Fm-3m Ag(111) on R-3m SrCN2(11-20), fit 3 was studied in r²SCAN+rVV10 (remark: this method failed a lab check: work of separation), where its work of interfacial separation equals 0.644 J/m^2. Within a dielectric-dependent hybrid + spin-orbit coupling, the β-Ga2O3/β-Al1.25In0.25Ga0.5O3 heterojunction, coherently strained to (001)-oriented β-Al1.25In0.25Ga0.5O3 (remark: this method failed a lab check: barrier for holes) is found to have a valence band offset (β-Ga2O3 relative to β-Al1.25In0.25Ga0.5O3) of 0.197 eV. Bi2Te3(0001) on top of Si(100), fit 4 was studied in r²SCAN+rVV10, where its work of interfacial separation equals 0.611 J/m^2, its minimum distance across the interface d_min equals 2.64 Å and its interfacial dipole equals -0.220 eV. Within r²SCAN+rVV10 with HSE06 band edges, a cubic NbN(100)/ZnGa2Te4(001) Schottky contact (remark: this method failed a lab check: a barrier's change between two metals on one substrate) is found to have an E_c − E_F at the interface of 0.718 eV and an E_F − E_v at the interface of 0.821 eV. ordered Cd0.25Zn0.75Se (P-43m) was studied in hybrid DFT (HSE06), where its calculated lowest direct bandgap equals 2.10 eV and its calculated band gap with SOC equals 1.96 eV. Measurements on Cd0.25Zn0.75Se (alloy, F-43m) find a band gap of 2.46 eV (film, 15 K, photoluminescence). GaGeTe on In2Se3-oct was studied in r²SCAN+rVV10 (remark: unreliable, as it has next to no gap), where its interface binding energy equals 13.5 meV Å⁻², its vertical distance between the layers equals 3.64 Å and its interfacial dipole equals -0.624 eV. Within DFT (r2SCAN), SrGa2Si2O8 (Pnma) is found to have an E_f of -2.76 eV/atom. single-layer SnSe/TiN(100) was studied in r²SCAN+rVV10 (remark: the sheet didn't stay whole), where its unrelaxed work of separation W_sep equals 1.02 J/m^2, its vertical distance between the monolayer and the surface equals 2.83 Å, its contact work function equals 2.83 eV and its sheet-induced vacuum level shift equals 0.496 eV. Within r²SCAN+rVV10 with HSE06 band edges, I41/amd TaBO4(110) on I4/mmm Ba2PbO4(001) is found to have a valence band offset (TaBO4 relative to Ba2PbO4) of -1.70 eV and a conduction band offset (TaBO4 relative to Ba2PbO4) of 1.18 eV. P6/mmm YSi2(10-11) on R3c BiFeO3(11-20) was studied in r²SCAN+rVV10 (remark: this method failed a lab check: work of separation), where its work of interfacial separation equals 2.01 J/m^2. Within HSE06 + spin-orbit coupling, the Ga0.5625Al0.4375As/Hg0.4375Mg0.5625S0.5625Se0.4375 heterojunction, coherently strained to (110)-oriented In0.6875Al0.3125P (remark: this method failed a lab check: barrier for electrons) is found to have a conduction band offset (Hg0.4375Mg0.5625S0.5625Se0.4375 relative to Ga0.5625Al0.4375As) of -0.715 eV. Within r²SCAN+rVV10, NiO(100) on top of AuBr(001) is found to have a work of interfacial separation of 0.419 J/m^2, a minimum distance across the interface d_min of 3.02 Å and an interfacial dipole of 0.177 eV.